DFT results

PET-OMAD-S (machine-learned potential) gives ordered YGa2Sc0.5Al0.5N4 in Amm2 (-3% uniaxial strain along [001]) an average volume per atom of 12.9 Å³ per atom. LDA predicts that InIr2Sc in Fm-3m has an average volume per atom of 15.8 Å³ per atom. rVV10 predicts that C6H8Cl2N2Pd in P2/c (-1% biaxial strain in the (010) plane) has an average volume per atom of 11.1 Å³ per atom. When unstrained C6H8Cl2N2Pd (P2/c) is measured, the volume is 11.60 Å³/atom (296 K, diffraction). MACE-MPA-0 (machine-learned potential) predicts that AgSe3Sn2 in C2/m (C2/m order) has an average volume per atom of 24.9 Å³ per atom. r2SCAN predicts that FeSc4 in I4/m has an average volume per atom of 21.0 Å³ per atom. rVV10 gives Ga2Sb2Se3Te3 in P2/m an average volume per atom of 28.6 Å³ per atom. PET-OMat-S (machine-learned potential) predicts that PS2Sc4Se in P2/m (+1% biaxial strain in the (100) plane) has an average volume per atom of 19.0 Å³ per atom. PET-OMat-S (machine-learned potential) gives Cr3Ge5Se2Te6 in Cm an average volume per atom of 25.1 Å³ per atom.